(001) ZrCuSi surface [Pnma], d_slab = 7.2 Å; HSE06; WF: 3.27 eV
Au3Sb2, (0001) film, about 8 Å thick; PBEsol+SOC (remark: doubtful); WF: 4.61 eV
(110) CaLa₂Pt₂PdSn₃ surface [Amm2], d_slab = 7.9 Å; HSE06; WF: 2.94 eV
(100) Ir₈Cu surface [I4/mmm], d_slab = 12.1 Å; r²SCAN; WF: 4.87 eV
(010) ScZrGa₄ surface [Imm2], d_slab = 9.8 Å; r²SCAN+SOC; WF: 4.31 eV
(101) ordered TaW₀.₈Mo₀.₂ surface [P4/mmm], d_slab = 12.6 Å; HSE06; WF: 4.00 eV
SrMg2InSn [I4mm], (100) surface, 7.0 Å film; HISS; WF: 3.57 eV
(101̄0) Ag₅Se surface [P6̄2m], d_slab = 13.1 Å; AM05; WF: 4.83 eV
(110) Zr₂PdAl surface [P4/mmm], d_slab = 4.2 Å; HSE06; WF: 3.77 eV
Zr₂TiS₃Se₃, substitutional Ta on the Zr site (next to 3 S and 3 Se) in a sheet, 1/6 substitution; HSE06 (remark: doubtful); WF: 5.22 eV
(001) CoSeS surface [P2₁3], d_slab = 8.3 Å; vdW-DF-cx; WF: 4.64 eV
(0001) NbRu₃ surface [P6₃/mmc], d_slab = 8.7 Å; HSE06 (remark: doubtful: the k-mesh, or the interpolation on it, may be too coarse); WF: 4.43 eV
(112̄0) Ru₂Co₂NiAl₅ surface [R3̄m], d_slab = 4.1 Å; GGA-PBEsol; WF: 4.72 eV
(0001) EuHg₃ surface [P6₃/mmc], d_slab = 7.6 Å; r²SCAN (remark: not the ground state); WF: 3.57 eV
La2Pd2Ge, (100) film, about 11 Å thick (on the ordered crystal's own axes); GGA-PBEsol; WF: 2.80 eV
Pt3AgCu8 [C2/m], (001) surface, 6.4 Å film; vdW-DF2 (remark: doubtful: the cells may differ in a second way, such as a distortion that only some of them made, so their differences needn't come from the stated change); WF: 5.38 eV
(110) BaSrIn surface [F4̄3m], d_slab = 14.4 Å; GGA-PBEsol; WF: 2.76 eV
ScHfZn₂, film, in (110) orientation,, approximately 9 Å thick, with Y on the outermost Hf sites; r²SCAN; WF: 3.44 eV
(100) BaIr₂Sn₂ surface [I4/mmm], d_slab = 6.7 Å; r²SCAN; WF: 3.47 eV
Zr4CoAg [P4/mcc], (101) surface, 6.2 Å film; GGA-PBEsol; WF: 3.59 eV
(010) Mg₂Cu surface [Fddd], d_slab = 8.9 Å; BEEF-vdW; WF: 3.88 eV
HfSn₂PtSe₈, substitutional Ga on the Sn site (site 2 of 2) in a sheet, 1/6 substitution; HSE06; WF: 6.11 eV
(100) NbPd₂ surface [I4/mmm], d_slab = 6.7 Å; r²SCAN+D3(BJ); WF: 4.35 eV
(110) Ru₄Rh₅ surface [I4/mmm], d_slab = 11.3 Å; vdW-DF3-opt1; WF: 5.38 eV
Mg₂Sc₃Pd₄, film, in (0001) orientation,, ca. 9 Å thick, in the ordered crystal's own setting; rev-vdW-DF2; WF: 2.81 eV
(001) LaGa₃ surface [C2/m], d_slab = 20.8 Å; GGA-PBEsol; WF: 3.93 eV
Nb₄W₃Mo₄, film, in (110) orientation,, about 9 Å thick, orientation given in the ordered crystal's axes, with tantalum in place of the outermost tungsten; HSE06; WF: 4.25 eV
(112̄0) MgHfAs₂ surface [R3̄m], d_slab = 5.7 Å; r²SCAN; WF: 4.38 eV
Pt2Zn4AlSi [P-6m2], (11-20) surface, 6.3 Å film; GGA-PBEsol; WF: 4.77 eV
(100) Ba₂IrO₃ surface [Immm], d_slab = 7.7 Å; LDA; WF: 3.44 eV
(112̄0) PtCu₂ surface [P3̄m1], d_slab = 8.0 Å; r²SCAN; WF: 4.73 eV
(010) PbSnS₂ surface [C2/m], d_slab = 10.3 Å; GGA-PBEsol (remark: doubtful); WF: 4.08 eV; vs experiment: Sn0.5Pb0.5S (alloy, orthorhombic layered (SnS type), Pnma): work function = 4.2 eV (film, (100) face, UPS)